{"formula": "Al3GaO6", "sg": "R3, rhombohedral", "case": "Sn_Ga, 1 out of 4", "xc": "DFT (LDA)", "substitution energy [eV]": 3.67}
{"formula": "N2OSi2", "case": "thin (110)-oriented layer, thickness ≈ 9 Å, P substituted for the outermost N", "xc": "PW91", "electron affinity [eV]": 3.84}
{"formula": "CoMnNi2 (110)", "sg": "Pmmm, orthorhombic", "case": "slab thickness = 8.3 Å", "xc": "DFT-PBE", "remark": "doubtful", "net magnetic moment [μB per atom]": 1.63}
{"formula": "GaInTe5 (100)", "sg": "I-4, tetragonal", "case": "slab thickness = 11.9 Å", "xc": "DFT-PBE", "remark": "doubtful: it includes the strain energy of another functional's geometry", "surface energy [J/m²]": 0.15}
{"formula": "CuF8In2Li", "sg": "C2/m, monoclinic", "xc": "rev-vdW-DF2", "bulk modulus [GPa]": 50}
{"formula": "Th2S3-type O3Ti2 (001)", "case": "slab thickness = 16.4 Å", "xc": "AM05", "ionization potential [eV]": 3.15}
{"formula": "AlO9P3", "sg": "Cc, monoclinic", "xc": "DFT-PBE", "hole mass (harmonic mean over directions) [m_e]": 3.010}
{"formula": "HAlO2", "sg": "Cmc21", "xc": "PBE+D3", "volume [Å³ per atom]": 8.0, "expt.": "volume 8.16 Å³/atom (diffraction)"}
{"formula": "CdO", "sg": "Fm-3m, cubic", "case": "Cr_Cd, 1 out of 16", "xc": "DFT (LDA)", "lattice constant a [Å]": 4.625, "mean distance from the doped site to its 6 nearest neighbours [Å]": 2.026, "change in volume per atom [%]": -1.000}
{"formula": "NbTa", "sg": "Cmmm, orthorhombic", "xc": "DFT-PBE", "remark": "doubtful: it includes the strain energy of another functional's geometry", "formation energy [eV per atom]": 0.01}
{"formula": "PdSeS", "sg": "P21/c", "case": "(001) surface, 5.8 Å film", "xc": "DFT-PBEsol", "calculated band gap [eV]": 0.59, "expt.": "bulk PdSeS (PdS2 type): band gap 0.65 eV"}
{"formula": "Bi", "case": "thin (11-20)-oriented layer, thickness ≈ 14 Å, Sn substituted for the outermost Bi", "xc": "DFT-PBEsol", "work function [eV]": 3.99}
{"formula": "HfSSe", "sg": "P3m1, trigonal", "case": "freestanding sheet, 1L nanosheet", "xc": "PET-MAD-S 1.6+D3(BJ) (machine-learned potential)", "formation energy [eV per atom]": -1.64}
{"formula": "AsGa4P2Sb", "sg": "Amm2, orthorhombic", "case": "Ge_As, 1 out of 4", "xc": "DFT (r2SCAN)", "lattice constant a [Å]": 3.997, "lattice constant b [Å]": 7.967, "lattice constant c [Å]": 11.49, "mean distance from the doped site to its 4 nearest neighbours [Å]": 2.453, "change in volume per atom [%]": -0.035}
{"formula": "Al2NiTa (100)", "sg": "I-4m2, tetragonal", "case": "slab thickness = 5.7 Å", "xc": "vdW-DF2", "density of states within about 0.2 eV of the Fermi level [states/eV per atom]": 0.725}
{"formula": "Al2RhRu (110)", "sg": "P4/mmm, tetragonal", "case": "slab thickness = 8.4 Å", "xc": "DFT (LDA)", "work function [eV]": 4.98}
{"formula": "CdMgSSe", "sg": "R3m", "case": "(11-20) surface, 8.4 Å film", "xc": "HSE06@PBE", "electron affinity [eV]": 3.78}
{"formula": "BeP2Si (11-20)", "sg": "R3m, rhombohedral", "case": "slab thickness = 5.4 Å", "xc": "DFT-PBEsol", "mean distance to the nearest neighbour [Å]": 2.147, "distance between the film's outermost nuclei [Å]": 4.075, "shortest distance between two atoms [Å]": 2.085}
{"formula": "CdPb3Te4", "sg": "R-3m, rhombohedral", "xc": "MACE-MPA-0 (machine-learned potential)", "bulk modulus [GPa]": 40}
{"formula": "Ni2Sc2Sn", "sg": "P4/mbm, tetragonal", "xc": "SevenNet-l3i5 (machine-learned potential)", "volume [Å³ per atom]": 17.1, "expt.": "volume 17.00 Å³/atom (diffraction)"}
{"formula": "MoNb2W2 (100)", "sg": "C2/m, monoclinic", "case": "slab thickness = 19.4 Å", "xc": "DFT (LDA)", "work function [eV]": 3.89}
{"formula": "rutile-type O2Si (001)", "case": "slab thickness = 6.7 Å", "xc": "DFT-PBE", "remark": "doubtful: it includes the strain energy of another functional's geometry", "surface energy [J/m²]": 2.60, "expt.": "O2Si (phase not stated): mean surface energy 0.2577 J/m² (powder, filler surface in air, sum of dispersion and polar components, gravimetric wetting measurement)"}
{"formula": "orthorhombic GaLiSe2", "case": "I_Se (site 1 of 2), 1 out of 16", "xc": "DFT (LDA)", "calculated widest gap near the Fermi level [eV]": 1.746, "calculated gap between filled and empty levels [eV]": 0.000, "expt.": "undoped GaLiSe2 (Pna21): band gap 3.34 eV (single crystal, 298 K)"}
{"formula": "Al2CuNiPt (11-20)", "sg": "P3m1, trigonal", "case": "slab thickness = 4.1 Å", "xc": "DFT-PBEsol", "mean distance to the nearest neighbour [Å]": 2.406, "distance between the film's outermost nuclei [Å]": 2.349, "shortest distance between two atoms [Å]": 2.366}